1. B2 MgAg in Pm-3m: PBE cell volume per atom 18.5 Å³ per atom; vs lab value: volume 18.16 Å³/atom (diffraction)